Simulation summary

ScAlN2 [P4/nmm] / MS-PBEl / formation energy: -1.45 eV per atom
TiTaSi₂ [#10] / DFT-PBEsol / transverse elastic wave velocity in the polycrystal: 2.319 km s⁻¹ / θD from the mean sound velocity: 315.7 K
gupeiite (triiron silicide) / LDA+SOC / net magnetization: 1.20 μ_B/atom [lab value: saturation moment per atom 1.2 μB (saturation magnetization)]
Ti₂MoPd [#123] / PET-MAD-S 1.6 (machine-learned potential) (remark: without LO-TO splitting) / highest-frequency Γ mode without LO–TO splitting: 300 1/cm
TiPtS₂Se₂ [#164], at p = 6 GPa / r²SCAN+D3(BJ) / electronic density of states near the Fermi level (within about 0.2 eV): 0.202 states/eV per atom
BeCdSi₂Bi₄ [#82] / DFT-PBEsol / lowest optical phonon frequency at Γ (imaginary shown as negative): 31.34 1/cm
RbCuAg₂TeSe [#8] / DFT-PBEsol / orientationally averaged electronic relative permittivity εr,∞: 6.004 / polarization-averaged long-wavelength refractive index: 2.450
ordered Mg₀.₇₅Zn₀.₂₅O [#221], -4.5% uniaxial strain parallel to [111] / GLLB-SC / calculated VBM–CBM gap: 4.44 eV
LT-zirconium molybdate, +0.8% isotropic strain within the (001) plane / B1WC / calculated VBM–CBM gap: 4.57 eV
HfTaW₂Mo₄ [#123] / DFT (LDA) / electronic density of states near the Fermi level (within about 0.2 eV): 0.577 states/eV per atom
NaLi₂Se₂S₇ [#44] / MS1 (remark: doubtful: it includes the strain energy of another functional's geometry) / mixing energy relative to NaLi₂Se₉ and NaLi₂S₉ in the Imm2 structure: 9.858 meV per atom
SrFeRhP₂ [#119] / SevenNet-0 (machine-learned potential) / highest phonon frequency at q = 0 for the cell used in the calculation: 362.0 1/cm